DFT results

Measurements on CoMnSb (F-43m) find a saturation moment per atom of 1.4 μB (C1b). Calculations on half-Heusler CoMnSb with r2SCAN (remark: doubtful) yield a magnetic moment per atom of 1.04 μB/atom. With LDA, we obtain for Ga3Al3Sb3Bi2As (Cm) (at 6 GPa) an average volume per atom of 25.4 Å³ per atom. With PET-OMAD-S (machine-learned potential), we obtain for AlIn3O6 (R3) (-1% biaxial strain in the (10-10) plane) a strain energy of 1.987 meV atom⁻¹ and a mean biaxial stress (tension positive) of -2.770 GPa. Calculations on SSeZn2 (R3m, #160) with HSEsol yield a computed Eg (direct) of 2.347 eV. With PET-OMat-S (machine-learned potential), we obtain for Bi2Ca2Zn (Ibam, #72) a lowest ω_opt(Γ) (< 0 if imaginary) of 42.77 1/cm. With PBE+D3(BJ), we obtain for SSeW (P-6m2, #187) (P-6m2 order with 7% unlike pairs) a crystallographic density Dx of 8.778 g/cm^3, a ⟨dNN⟩ of 2.463 Å, a lattice constant a of 3.215 Å and a unit cell dimension c of 24.93 Å. Calculations on AlB3As4 (Imm2) with r2SCAN+D3(BJ) yield a crystallographic density Dx of 3.618 g/cm^3, a ⟨dNN⟩ of 2.004 Å, a lattice constant a of 3.505 Å, a cell length b of 15.09 Å, a unit cell dimension c of 6.235 Å and a d_avg (As site to first-shell neighbours) of 2.006 Å. With SevenNet-l3i5 (machine-learned potential), we obtain for CuO2Zn (P-4m2, #115) a G_VRH of 13.98 GPa, a Hill-averaged Young's modulus of 40.38 GPa, an elastic constant C11 of 159.7 GPa, an elastic constant C12 of 97.26 GPa, an elastic constant C13 of 115.8 GPa and an elastic constant C33 of 122.1 GPa. With PBE+D3(BJ), we obtain for MoReSSe3 (P3m1, #156) a formation energy per atom of -0.46 eV/atom. In the lab, CSi (hexagonal, P63mc) shows a density of 3.2 g/cm³ (300 K). Calculations on CSi (P3m1, #156) with PBE yield a lattice constant a of 3.094 Å, a unit cell dimension c of 12.66 Å, a crystallographic density Dx of 3.171 g/cm^3, a ⟨dNN⟩ of 1.895 Å and a shortest Si nearest-neighbor distance of 1.894 Å. Experimentally, MgO (rock salt, Fm-3m) at ambient pressure has a band gap of 7.83 eV. Calculations on wurtzite MgO (at 6 GPa) with HSE06@PBE yield a computed Eg (direct) of 5.245 eV. Calculations on SSe5TiZr2 (Cm, #8) (+2% uniaxial strain along [010]) with LDA yield a computed E_gap of 0.00 eV. With r2SCAN, we obtain for Al3Co4Fe (P4/mmm, #123) (remark: doubtful: it includes the strain energy of another functional's geometry) a formation energy per atom of -0.45 eV/atom. Calculations on MoSSe3W (P3m1, #156) (+2% biaxial strain in the (0001) plane) with CHGNet 0.3.0+D3(BJ) (machine-learned potential) yield an average volume per atom of 19.6 Å³ per atom. Calculations on N2TaW (P-6m2, #187) with PBEsol yield a density of states N(E) averaged over approximately EF ± 0.2 eV of 0.403 states/eV per atom and an average band velocity magnitude at EF of 5.622 10⁵ m/s. Calculations on GeSi2 (I-4m2, #119) with Tersoff (force field) (remark: without LO-TO splitting) yield a maximum zone-center phonon frequency (no LO-TO splitting) of 514 1/cm. Calculations on Al3InP4 (P3m1, #156) (+2% biaxial strain in the (11-20) plane) with CHGNet 0.3.0 (machine-learned potential) yield an average volume per atom of 22.1 Å³ per atom. With PBEsol, we obtain for Os2Si3 (P-4c2, #116) a direction-averaged hole mass mh (harmonic mean) of 0.297 m_e. Calculations on HfO6PbSr2 (Fm-3m, #225) (at 5 GPa) with PBEsol (remark: doubtful) yield a computed E_gap of 3.04 eV. Calculations on N2Ta3W (Imm2, #44) with PET-MAD-S 1.6 (machine-learned potential) yield a formation energy per atom of -0.75 eV/atom. Calculations on Sn2Ge2SSe3 (Pm) with B3LYP yield a computed E_gap of 1.79 eV. Calculations on VMn3O8 (Pmmm) (+0.5% biaxial strain in the (010) plane) with LDA yield a magnetic moment per atom of 0.28 μB/atom. With PBEsol, we obtain for Ag2F5Na3 (R-3m, #166) a computed E_gap of 1.47 eV. Calculations on B2 AgZn (+0.75% shear strain between [001] and [110]) with r2SCAN yield a ⟨dNN⟩ of 2.711 Å, a shortest Zn nearest-neighbour distance of 2.711 Å and a longest Zn–neighbour distance in the first coordination sphere of 2.731 Å.